1. tetragonal V$_{3}$Si in P4$_{2}$/n: GGA-PBEsol rigidity modulus 62 GPa, elastic modulus (E) 167 GPa [lab value: V3Si (Pm-3n): Young's modulus = 213 GPa (ultrasonic)]
2. orthorhombic Sc$_{2}$MgSe$_{4}$ in Cmcm: r²SCAN rigidity modulus 19 GPa, elastic modulus (E) 52 GPa